CoP6Te2 in P-62m / PET-OMat-S (machine-learned potential) (remark: doubtful: it relaxed to a cell whose proportions differ from the given one's by over 8%; without LO-TO splitting) / top optical phonon: 376 cm-1
Bi8Se3S in P3m1, +2.4% uniaxial strain along [0001], other dimensions held / PBE / mean distance to the nearest neighbour: 3.033 Å / shortest distance from S to its first shell of neighbours: 2.921 Å / longest distance from S to its first shell of neighbours: 3.282 Å
Ge2As2Te5 in P-3m1 / optB86b-vdW / calculated smallest direct gap: 0.387 eV
Cu4Ag2Ni in I4mm, -4.5% biaxial strain in the (001) plane, other dimensions held / EAM (force field) (remark: doubtful: it relaxed to a cell whose proportions differ from the given one's by over 8%) / energy relative to the unstrained cell: 38.70 meV/atom / mean in-plane stress, positive in tension: -11.07 GPa
Sb2STe2, sheet, +2.4% biaxial strain in its plane / r²SCAN / electron affinity: 4.5 eV
Co2PtGe6 in Immm / PET-OMat-S (machine-learned potential) / shear modulus (Hill average): 27.99 GPa / Young's modulus (Hill average): 77.84 GPa
AlScY2O6 in P-6m2, at 9 GPa / WC / mean electron mass: 0.85 m_e
ReCl6 in R-3, at 6 GPa / r²SCAN+rVV10 / net moment: 0.1 μB/atom
Al3Rh in Pm-3m / PET-MAD-S 1.6 (machine-learned potential) / lowest optical phonon at the zone centre (negative if imaginary): 147.1 cm⁻¹
CoFeLi2O4 in C2/m / PET-OMat-S (machine-learned potential) / lowest optical phonon at the zone centre (negative if imaginary): 191.0 cm⁻¹
h-ScN / PBE (remark: doubtful) / static permittivity: 33; vs experiment: ScN (Fm-3m): static permittivity = 29.5 (film, spectroscopic ellipsometry)
TaNbO4 in P21/c, +3% uniaxial strain along [100], other dimensions held / r²SCAN / mean distance to the nearest neighbour: 2.029 Å / shortest distance from O to its first shell of neighbours: 2.024 Å / longest distance from O to its first shell of neighbours: 2.128 Å
Sb2S3, sheet / PBEsol / mean electron mass: 0.20 m_e
ZrO2 in P42/nmc, +2% biaxial strain in the (001) plane / MACE-MPA-0 (machine-learned potential) / volume: 12 Å³/atom; vs experiment: unstrained ZrO2 (P42/nmc): volume = 11.13 Å³/atom (diffraction)
Ni2GeSi in P21/m / PBE / volume: 13 Å³/atom
K3Au3Sb2 in R-3m, +1.5% uniaxial strain along [0001] / PBE / lowest optical phonon at the zone centre (negative if imaginary): 28.04 cm⁻¹